orthorhombic W$_{2}$CoB$_{2}$ (No. 71) (+1% [100] uniaxial strain) was studied in GGA-PBEsol, where its maximum first-shell bond length around boron equals 2.072 Å and its average transverse strain equals -0.297 %. Within GGA-PBE, α-TeVO4 (P21/c) (+4.5% uniaxial strain along [100], other dimensions held) (remark: doubtful) is found to have a hole conductivity effective mass (directional harmonic mean) of 3.779 m0. Within PW91, cubic AgCu$_{2}$Sn (No. 216) (8 GPa) is found to have a mean density of states in a window of roughly ±0.2 eV centred on E$_{F}$ of 0.213 states/eV per atom and an average Fermi velocity of 12.39 10⁵ m/s. ilmenite-type sodium niobate was studied in GGA-PBE, where its compression modulus equals 78 GPa. Experimentally, NaNbO3 (Pbcm) has a bulk modulus of 157.5 GPa (298 K). Within SevenNet-l3i5 (machine-learned potential), rhombohedral AuScF$_{4}$ (No. 166) is found to have an E$_{form}$ of -2.65 eV per atom. tetragonal zinc aluminate (No. 139) was studied in MACE-MPA-0 (machine-learned potential) (remark: without LO-TO splitting), where its highest phonon wavenumber at q = 0 (without LO–TO splitting) equals 887 cm⁻¹. Measurements on ZnAl2O4 (Fd-3m) find a highest zone-centre phonon of 758 cm⁻¹ (single crystal, Raman). In3BP4 (P-43m) (at 1 GPa) was studied in PET-MAD-S 1.6 (machine-learned potential), where its atomic volume equals 21.1 Å³ per atom. Within GGA-PBE, monoclinic zinc metasilicate (No. 12) is found to have a calculated direct band gap of 2.701 eV.